rutile TiO₂, +2.4% (001) biaxial strain by PBEsol => volume 10.7 Å³ per atom; vs lab value: unstrained TiO2 (P42/mnm): volume 10.41 Å³/atom (diffraction)
rhombohedral Ni₂Al₅ (R3̄m, no. 166), +1.6% (0001) biaxial strain by PBEsol => calculated band-gap energy 0.00 eV
monoclinic SiC (Cm, no. 8) by Tersoff (force field) (remark: doubtful: it relaxed to a cell whose proportions differ from the given one's by over 8%) => volume 10.6 Å³ per atom; vs lab value: SiC (R3m): volume 10.33 Å³/atom (diffraction)
trigonal Ta₂NbMoCo₈ (P3m1, no. 156), under uniaxial strain of -0.8% in the [0001] direction by PET-OMat-S (machine-learned potential) => volume 12.4 Å³ per atom
orthorhombic Mn₂PtPd (Pmmm, no. 47) by PBE => volume 14.7 Å³ per atom
cubic Mg₃ZnO₄ (Pm3̄m, no. 221), -1.6% (001) biaxial strain by PBE => E(ε) − E(0) 4.868 meV per atom, mean in-plane stress (negative in compression) -4.973 GPa
monoclinic Si₈CGe₇ (C2, no. 5) by PET-MAD-S 1.6 (machine-learned potential) => θD from the mean sound velocity 471.3 K
B20 RuSi, under uniaxial strain of -1.5% in the [111] direction by PET-OMat-S (machine-learned potential) => E(ε) − E(0) 2.746 meV per atom, uniaxial stress σ (positive in tension) -4.584 GPa
monoclinic Sn₂GeSiO₈ (P2/m, no. 10) by revPBE+D3(BJ) => K0 171 GPa
orthorhombic Sr₃LaTaAl₃O₁₂ (Amm2, no. 38), under uniaxial strain of +1.6% in the [100] direction by PBEsol => volume 11.5 Å³ per atom
C15 HfV2 (Fd-3m) by LDA => D(E) averaged from about 0.2 eV below to about 0.2 eV above EF 2.220 states/eV per atom
tetragonal MnPt₆Si (P4/mmm, no. 123) by PBEsol (remark: not the ground state) => volume 14.5 Å³ per atom